Calculated properties

Task: estimate the DFT-PBE result for Y2ScInN4 (R-3m).
Answer: static relative permittivity 59

Task: estimate the DFT-PBE result for beta-silicon carbide ((111) in-plane biaxial strain of -1%).
Answer: static relative permittivity 10
When unstrained SiC (3C, F-43m) is measured, the static permittivity is 9.7 (298 K).

Task: estimate the DFT-PBE result for MgCdSSe (P3m1) ((10-10) in-plane biaxial strain of -0.8%).
Answer: static relative permittivity 9

Q: What does DFT-PBE give for Zr2As3PS12 (Pm) (remark: doubtful)?
A: The static relative permittivity is 13.

Task: estimate the DFT-PBEsol result for SnZrO3 (R3m).
Answer: static relative permittivity 26

Task: estimate the DFT-PBEsol result for zinc blende ZnS ((001) in-plane biaxial strain of +0.8%).
Answer: static relative permittivity 9
As measured, unstrained ZnS (β, F-43m) has a static permittivity of 8.3.

Task: estimate the DFT-PBEsol result for NaPSeTe (R3m).
Answer: static relative permittivity 102

Task: estimate the DFT-r2SCAN result for AlGaN2 (P4/mmm).
Answer: static relative permittivity 29

Q: What does DFT-PBEsol give for cubic strontium fluoride?
A: The static relative permittivity is 7.
In the lab, it shows a static permittivity of 6.5 (300 K, 500 Hz to 100 GHz).

Task: estimate the DFT-PBEsol result for ZrTi3O8 (P2/m) (-3% biaxial strain in the (010) plane, other dimensions held).
Answer: static relative permittivity 179

Task: estimate the DFT-PBEsol result for ZrHfO4 (I-4m2) (+3% biaxial strain in the (001) plane, other dimensions held).
Answer: static relative permittivity 19
Experiment gives Hf0.5Zr0.5O2 (alloy, mixed orthorhombic/tetragonal) a static permittivity of 36 (298 K, 10 nm ALD film, oxygen-rich (10 s ozone dose), 1 kHz, zero bias, small-signal capacitance).

Q: What does DFT-PBEsol give for tetragonal lead titanium oxide (P4mm) (remark: doubtful)?
A: The static relative permittivity is 78.
When it is measured, the static permittivity is 200 (tetragonal perovskite, 298 K).

Task: estimate the DFT-PBE result for Al4P3As (P-4m2).
Answer: static relative permittivity 11

Q: What does DFT-PBEsol give for YLuO3 (P3m1) (same cell size and shape as LaLuO3)?
A: The static relative permittivity is 38.

Q: What does PBE+D3(BJ) give for demicheleite-(Cl) (bismuth sulfide chloride) ((001) in-plane biaxial strain of +3%)?
A: The static relative permittivity is 44.

Task: estimate the DFT-PBEsol result for vacancy-ordered double perovskite Cs2TeCl6 (Fm-3m).
Answer: static relative permittivity 8

Task: estimate the DFT-PBEsol result for GeSiO4 (Cmmm) (ε_[100] = -0.8%, uniaxial).
Answer: static relative permittivity 12

Task: estimate the DFT-PBE result for cubic barium chloride (Fm-3m) (ε_[001] = -1.5%, uniaxial).
Answer: static relative permittivity 8
As measured, unstrained BaCl2 (Pnma) has a static permittivity of 11 (anhydrous).

Task: estimate the DFT-PBEsol result for InScN2 (P-4m2) (+1% biaxial strain in the (001) plane, other dimensions held).
Answer: static relative permittivity 13

Q: What does DFT-PBEsol give for tetragonal potassium hydrogen fluoride (ε_[110] = +0.75%, uniaxial)?
A: The static relative permittivity is 6.

Q: What does DFT-PBE give for GaP (gallium(III) phosphide) (F-43m) (same cell size and shape as GaAs) (remark: doubtful)?
A: The static relative permittivity is 17.
As measured, unstrained GaP (zincblende, F-43m) has a static permittivity of 11.1 (300 K).

Q: What does DFT-PBE give for MgPbSSe (R3m) ((11-20) plane strained biaxially by -2.4%, remaining dimensions unchanged) (remark: doubtful)?
A: The static relative permittivity is 37.

Task: estimate the DFT-PBEsol result for α-lithium nitride ((0001) in-plane biaxial strain of -0.5%) (remark: doubtful).
Answer: static relative permittivity 11
Experiment gives unstrained Li3N (P6/mmm) a static permittivity of 6 (along c, infrared reflectivity).

Q: What does DFT-PBEsol give for ScGaAl2N4 (P-42m)?
A: The static relative permittivity is 10.